At the HSE06@PBE level, orthorhombic In2SbCl in Pmn2_1 shows a calculated smallest direct gap of 0.895 eV.
At the MACE-MPA-0 (machine-learned potential) level, trigonal Ga2NP in P3m1 shows a lowest optical phonon at the zone centre (negative if imaginary) of 89.61 cm⁻¹.
According to DFT-PBE, Be12Zr in I4/mmm has a formation energy of -0.16 eV/atom.
At the DFT (LDA) level, cubic perovskite SnPbO3 (at 2 GPa) shows a volume of 12.9 Å³/atom. As measured, SnPbO3 (Fd-3m) at ambient pressure has a volume of 15.39 Å³/atom (diffraction).
According to optB88-vdW, tetragonal IrLaSi3 in I4mm (-2% biaxial strain in the (001) plane) has a density of states within about 0.2 eV of the Fermi level of 0.301 states/eV per atom, an energy relative to the unstrained cell of 10.62 meV/atom and a mean in-plane stress, positive in tension of -4.664 GPa.
At the DFT (LDA) level, MgSnO3 in P4mm (remark: without LO-TO splitting) shows a highest zone-center phonon frequency of 698 cm-1.
At the Tersoff (force field) level, 4H-Ge in P63/mmc (remark: without LO-TO splitting) shows a highest zone-center phonon frequency of 330 cm-1. Measurements on Ge (Fd-3m) find a highest zone-centre phonon of 300 cm⁻¹ (at room temperature, by Raman spectroscopy, on intrinsic Ge).
According to PBE+D3(BJ), trigonal Ga2Tl2Se3Te in P3m1 has a density of 6.575 g/cm³, a mean distance to the nearest neighbour of 2.641 Å, a lattice constant a of 4.030 Å, a lattice constant c of 16.39 Å and a mean distance from the Tl site to its 4 nearest neighbours of 2.703 Å.
According to PET-OMat-S (machine-learned potential), Ni6MoSi6 in P6/mmm (remark: without LO-TO splitting) has a highest zone-center phonon frequency of 469 cm-1.
According to PBE+D3(BJ), trigonal Ga3InTe4 in P3m1 (+0.8% biaxial strain in the (0001) plane) has a volume of 31.4 Å³/atom.
According to DFT-PBE, tetragonal PbRuBa2O6 in P4/mmm has a formation energy of -1.69 eV/atom.
At the GFN1-xTB (tight binding) level, trigonal SiC in P3m1 (-2.4% biaxial strain in the (10-10) plane) shows an energy relative to the unstrained cell of 19.08 meV/atom and a mean in-plane stress, positive in tension of -11.59 GPa.
At the GLLB-SC level, Hf3Si3N8 in Pm shows a mean electron effective mass of 0.59 m_e.
According to DFT-PBE, rhombohedral TiAl2PbO6 in R32 has a mean electron effective mass of 1.63 m_e.
At the PET-MAD-S 1.6 (machine-learned potential) level, 9R Li in R-3m shows a lowest optical phonon at the zone centre (negative if imaginary) of 111.8 cm⁻¹.
At the PET-OMAD-S (machine-learned potential) level, YSc2In3N6 in I4mm shows a volume of 12.4 Å³/atom.
At the DFT-PBEsol level, TaW2 in Fmmm (+1% uniaxial strain along [100]) shows a volume of 16.3 Å³/atom.
According to EAM (force field), cubic PbAu2 in Fd-3m (+3.6% biaxial strain in the (110) plane) has a lowest optical phonon at the zone centre (negative if imaginary) of 38.47 cm⁻¹.
At the DFT (LDA) level, monoclinic VTaO5 in P2_1/m (at 6 GPa) shows a calculated smallest direct gap of 1.721 eV.
According to PBE0@PBE, tetragonal TaN in I4_1md (+2% biaxial strain in the (001) plane) has a calculated band gap of 1.70 eV. When unstrained TaN (ε, hexagonal, P-62m) is measured, the band gap is 0 eV (a metal, no gap).
At the DFT-PBE level, monoclinic Bi4YLaLi6 in P2/m shows a formation energy of -0.72 eV/atom.
According to RPBE, monoclinic MoTiGeSi3 in C2 (-1.5% biaxial strain in the (001) plane) has a calculated band gap of 0.00 eV.
According to DFT-PBE, GaBNP in Pm (on the lattice of AlBNP) has a calculated band gap of 0.00 eV.
According to r²SCAN+rVV10, α-PbO in P4/nmm (+2.25% biaxial strain in the (001) plane) has a mean electron effective mass of 0.30 m_e.
According to DFT-PBEsol, Cs3CdBr5 in I4/mcm has a mean electron effective mass of 0.43 m_e.
At the MACE-MPA-0 (machine-learned potential) level, BiSb3Se2Te4 in Cm shows a volume of 33.6 Å³/atom.
At the PET-MAD-S 1.6+D3(BJ) (machine-learned potential) level, trigonal Bi2TeSe in P3m1 (-4.5% uniaxial strain along [1-100]) shows an energy relative to the unstrained cell of 8.630 meV/atom and a uniaxial stress, positive in tension of -1.847 GPa.
At the MACE-MPA-0 (machine-learned potential) level, rhombohedral Ge2BiSbTe5 in R3m (remark: doubtful: it includes the strain energy of another functional's geometry) shows a formation energy of -0.15 eV/atom.
At the DFT-PBEsol level, a sheet of Ba3ICl5 shows a mean electron effective mass of 0.54 m_e.
According to DFT-PBE, cubic PbZrO3 in Pm-3m (remark: doubtful) has a formation energy of -2.41 eV/atom.
According to DFT-PBE, SrFe3Ge in P4/nmm has a net magnetic moment of 1.26 μB/atom.
According to PBE+U, SnWO5 in Pmc21 (remark: doubtful) has a hole mass (harmonic mean over directions) of 3.709 m_e.